DFT results

We ran DFT (r2SCAN) on aluminum substituting for zinc (Al_Zn) (site 3 of 3) in ordered Cd0.125Hg0.5Zn0.375S (P3m1, #156) (sublattice concentration 1/9) and found that its cell length a is 4.021 Å, its c is 26.91 Å, its average bond length at the dopant site (4 nearest neighbors) is 2.321 Å and its relative change in volume per atom is 0.543 %.
We ran DFT (r2SCAN) on lithium substituting for lead (Li_Pb) in O2Pb (Pnma, #62) (sublattice concentration 1/8) (remark: doubtful) and found that its cell length a is 8.157 Å.
We ran hybrid DFT (HSE06) on BrF2K3 (Immm, #71) and found that its cell length a is 4.343 Å, its length of lattice vector b is 5.283 Å, its c is 13.56 Å, its mass per unit volume is 2.511 g/cm3, its mean NN distance is 2.726 Å and its shortest interatomic contact is 2.575 Å.
When H8CdC4N6S4 (P-1, #2) is calculated with r²SCAN+D3(BJ), the cell length a is 3.996 Å, the length of lattice vector b is 7.485 Å and the c is 10.03 Å.
We ran DFT (r2SCAN) on TiTaO4 (Cmm2) and found that its cell length a is 6.666 Å, its length of lattice vector b is 6.706 Å and its c is 9.084 Å.
When Ge substituting for C (site 1 of 6) in Nb2WSi3C6 (P3m1) (1 in 24) is calculated with DFT (r2SCAN), the cell length a is 3.230 Å, the c is 16.44 Å, the average bond length at the dopant site (4 nearest neighbors) is 2.197 Å and the relative change in volume per atom is 3.187 %.
We ran DFT (r2SCAN) on manganese substituting for nickel (Mn_Ni) (next to 3 Ni, 6 Ru and 5 Si) in NiRuSi (P3m1, #156) (sublattice concentration 1/12) and found that its cell length a is 4.025 Å, its c is 5.081 Å, its average bond length at the dopant site (14 nearest neighbors) is 2.678 Å and its relative change in volume per atom is 0.702 %.
When Bi substituting for Si in Zr2TaSi2 (P4/mbm) (25% Bi) is calculated with DFT (r2SCAN), the cell length a is 7.036 Å, the c is 3.827 Å, the average bond length at the dopant site (9 nearest neighbors) is 2.906 Å and the relative change in volume per atom is 7.545 %.
We ran DFT (PBEsol) on EuGa4 (I4/mmm) and found that its cell length a is 4.332 Å and its c is 10.44 Å. In experiments on it, a = 4.407, c = 10.635 Å.
When germanium substituting for carbon (Ge_C) (next to 4 Ta and 2 W) in C6Ta2TiW3 (P4mm, #99) (sublattice concentration 1/24) is calculated with DFT (r2SCAN), the cell length a is 3.128 Å, the c is 13.33 Å, the average bond length at the dopant site (6 nearest neighbors) is 2.435 Å and the relative change in volume per atom is 2.782 %.
We ran DFT (PBEsol) on iridium substituting for platinum (Ir_Pt) in cubic Laves phase EuPt2 (sublattice concentration 1/16) and found that its cell length a is 7.659 Å, its average bond length at the dopant site (6 nearest neighbors) is 2.678 Å and its relative change in volume per atom is -0.282 %.
We ran hybrid DFT (HSE06) on cadmium substituting for zinc (Cd_Zn) in stannite CuInS4Zn2 (dopant: Cd, 10%) and found that its cell length a is 5.510 Å, its c is 11.06 Å, its average bond length at the dopant site (4 nearest neighbors) is 2.522 Å and its relative change in volume per atom is 1.245 %.
We ran DFT (PBEsol) on copper substituting for manganese (Cu_Mn) in MnO4U (Imma, #74) (sublattice concentration 1/4) and found that its cell length a is 6.561 Å, its length of lattice vector b is 6.917 Å, its c is 6.361 Å, its average bond length at the dopant site (6 nearest neighbors) is 2.164 Å and its relative change in volume per atom is -1.833 %.
We ran DFT (r2SCAN) on Cu4Zn5 (I4/mmm, #139) and found that its cell length a is 8.148 Å, its c is 3.439 Å, its mass per unit volume is 8.452 g/cm3, its mean NN distance is 2.556 Å and its shortest interatomic contact is 2.552 Å.
We ran DFT (PBEsol) on Hf substituting for Zr (6-fold site) in Zr10FeSb5 (C2) (1 in 20) and found that its cell length a is 12.32 Å, its length of lattice vector b is 11.05 Å, its c is 5.463 Å, its average bond length at the dopant site (6 nearest neighbors) is 2.845 Å and its relative change in volume per atom is -0.141 %.
When CrAu12Ag3 (P4/mmm) is calculated with DFT (PBEsol), the cell length a is 4.102 Å and the c is 15.95 Å.